DFT results

formula; symmetry; method; remark; result; observed
MgSnF4; C2/c; HSE06; -; calculated least direct gap 4.57 eV; -
Li2Si6O13; P-1, #2; DD-RSH-CAM; -; calculated excess of the least direct gap over the band gap by DD-RSH-CAM 0.03 eV; -
YBiMoO6; Pca21; r2SCAN; -; calculated least direct gap 2.79 eV; -
ScZrSi2; Amm2, #38; r2SCAN; -; energy of formation -0.91 eV/atom; -
InTeBr; P21/c, #14; r2SCAN+rVV10; -; "hole mass in the heaviest direction 2.10 mₑ; holes' distance to the next band at their edge 0.38 eV; electrons' least distance to the next band, among the states near their edge 0.00 eV; holes' least distance to the next band, among the states near their edge 0.24 eV"; -
NaMg4AlP4; C2/m; r2SCAN with independent particles and HSE06's gap, where absorption reaches 1 per μm; 0.37 eV above the gap; photon energy at which absorption reaches 1 per μm 1.84 eV; -
Rb6OSe2; P-3m1; r2SCAN+rVV10; -; volume 32.0 Å³/atom; -
alpha-magnesium sulfate; -; r2SCAN; without LO-TO splitting; top optical phonon 1276 cm-1; MgSO4 (Pnma): highest zone-centre phonon 1256 cm⁻¹ (powder, Raman spectroscopy)
LiPdSi; F-43m, #216; r2SCAN; -; energy of formation -0.33 eV/atom; -
HfPdSb; Pnma, #62; r2SCAN; -; "share of sunlight that a flat surface absorbs 50 %; plasmonic quality −ε1/ε2 at 633 nm 0.00; reflectance at 633 nm 48 %; transmittance of daylight through a film 10 nm thick 27 %"; -
rubidium dititanate (Rb2Ti2O5); C2/m, #12; HSE06; -; calculated least direct gap 5.41 eV; -
RbGe3NbO9; P-6c2, #188; r2SCAN+rVV10; -; net moment 0.00 μB/atom; -